Computed values

Task: estimate the HSE06 hybrid DFT result for AgTaWMo [Cmm2].
Answer: volume 17 Å³ per atom

Task: estimate the r2SCAN-L result for Ta₂CoNi₃ [R3̄m].
Answer: volume 13 Å³ per atom

Q: What does MS0 give for rhombohedral germanium(II) telluride (uniaxial strain ε = +1% along [112̄0])?
A: The volume is 26 Å³ per atom.
Experiment gives unstrained GeTe (Fm-3m) a volume of 27.16 Å³/atom (diffraction).

Task: estimate the MS-PBEl result for Hf4CuZnN2 [P-6m2].
Answer: volume 15 Å³ per atom